Computed values

rhombohedral ordered In$_{1.5}$Al$_{0.5}$O$_{3}$ [R32], R3-ordered, unlike-pair fraction 38% by SevenNet-0 (machine-learned potential) → formation energy -1.91 eV per atom
monoclinic ordered Zr$_{0.5}$Ti$_{0.5}$O$_{2}$ [P2$_{1}$] by SevenNet-0 (machine-learned potential) → formation energy -3.17 eV per atom [observed: ZrTiO4 (Pbcn): formation enthalpy -2024.1 kJ/mol (298 K)]
rhombohedral YScIn$_{2}$N$_{4}$ [R-3m] by rVV10 (remark: doubtful: it includes the strain energy of another functional's geometry) → formation energy -0.82 eV per atom
Al3B5P8 [P3m1] by r2SCAN+D3(BJ) → formation energy 0.02 eV per atom
orthorhombic NbTa$_{2}$Si$_{6}$ [C222] by DFT-PBE → formation energy -0.51 eV per atom
tetragonal Pb$_{2}$WTeO$_{8}$ [I-4] by DFT-PBEsol → formation energy -1.50 eV per atom
Pb2Hg2S3Se [P3m1] by DFT-PBEsol → formation energy -0.24 eV per atom
trigonal Ag$_{2}$InSn [P3m1] by DFT (LDA) (remark: doubtful: it includes the strain energy of another functional's geometry) → formation energy 0.07 eV per atom
GeSnO2 [Cmc21] by DFT (LDA) (remark: doubtful: it includes the strain energy of another functional's geometry) → formation energy -1.35 eV per atom
orthorhombic ordered Sn$_{0.5}$Si$_{0.5}$O$_{2}$ [F222] by WC (remark: doubtful: it includes the strain energy of another functional's geometry) → formation energy -2.01 eV per atom
B2 CoTi by DFT-PBEsol → formation energy -0.41 eV per atom [observed: formation enthalpy -82.6 kJ/mol (298 K, direct synthesis calorimetry)]
tetragonal ordered NaCuSe$_{0.5}$Te$_{0.5}$ [P4mm] by DFT-r2SCAN → formation energy -0.65 eV per atom
rhombohedral LiPO$_{3}$ [R-3c] by DFT (LDA) (remark: doubtful: it includes the strain energy of another functional's geometry) → formation energy -2.34 eV per atom [observed: LiPO3 (monoclinic, P2/c): formation enthalpy -1254.8 kJ/mol (298 K)]
Na2BiSbTe4 [C2/m] by DFT-r2SCAN (remark: doubtful: it includes the strain energy of another functional's geometry) → formation energy -0.59 eV per atom
Ca2ZrTiO6 [P4mm] by RPBE (remark: doubtful: it includes the strain energy of another functional's geometry) → formation energy -2.95 eV per atom
AlB2N3 [R32] by rVV10 → formation energy -0.87 eV per atom